DFT results

Compound; Space group; System; Theory; Result; measured
orthorhombic La4Se3O4; Amm2; -; PBEsol; "lattice parameter a 8.417 Å; unit-cell edge length b 4.078 Å; c 13.11 Å"; a = 8.579, b = 4.094, c = 13.165 Å (298 K, diffraction, on the paper's own axes)
monoclinic zirconium tantalum carbide Zr3Ta2C5; C2/m; Na atom occupying a Zr lattice site (site 2 of 2), sublattice concentration 1/9; r2SCAN; "lattice parameter a 5.621 Å; unit-cell edge length b 3.246 Å; c 13.52 Å; average bond length at the dopant site (6 nearest neighbors) 2.422 Å; ΔV/V (per-atom volumes) 0.139 %"; -